DFT results

With r²SCAN, we obtain for Li2FePd3 (space group Cmmm) a volume per atom of 13.3 Å^3/atom.

With r²SCAN, we obtain for the (1 0 5) facet of NdCo₂Ge₂ (space group I4/mmm, tetragonal) an E_vac − EF of 3.61 eV.

In the lab, SrTiO3 (Pm-3m) shows an electron affinity of 3.9 eV. In the lab, SrTiO3 (cubic perovskite, Pm-3m) shows an ionisation energy of 7.5 eV ((001) face, photoelectron spectroscopy). With r2SCAN+rVV10, we obtain for the (112̄0) facet of cubic STO (space group Pm3̄m, cubic) (remark: about 0.3 eV more on a face of like energy) a semilocal EA of 4.16 eV and a semilocal ionization energy of 6.46 eV.

Calculations on the (1 0 1) facet of titanium diantimonide (TiSb₂) (space group I4/mcm, tetragonal) with r2SCAN+rVV10 yield an E_surf of 1.17 J/m2.

Calculations on a neutral N vacancy defect in LiZr₂N₃ (space group Cmcm, orthorhombic) (nitrogen chemical potential at its upper limit) with r²SCAN yield an energy of formation of 1.79 eV.

With the study of a defect in HSE06 (with r2SCAN+rVV10's lattice and size correction), we obtain for V on Sr's site in SrSn2O3 (space group Pcca) a donor level below the CBM (HSE06) of 1.28 eV and a HSE06 depth of the defect's deepest level from the nearer band edge of 1.28 eV.

Calculations on tungsten sulfoselenide (WSeS) (space group P3̄m1, trigonal) with HSE06+D3 yield a volume per atom of 17.8 Å^3/atom.

Calculations on Pm16TeSe7O48 (space group P-1) with HSE06 (remark: 4f levels left out) yield a calculated band gap in the presence of spin-orbit coupling of 4.79 eV.

Calculations on BiZn₂VO₆ (space group Pnma, orthorhombic) with r²SCAN yield a volume per atom of 13.2 Å^3/atom.

With r2SCAN+rVV10, we obtain for rubidium carbodiimide (Rb₂CN₂) (space group C2/m, monoclinic) a magnetic moment of 0.00 μB per atom.

With r²SCAN, we obtain for MgRuO4 (space group Cmmm) an enthalpy of formation of -1.55 eV/atom.

With r2SCAN, without spin-orbit coupling, over all directions, we obtain for ordered Al₂CSe₀.₅S₀.₅ (space group I4̄, tetragonal) an electron effective mass of 0.33 mₑ.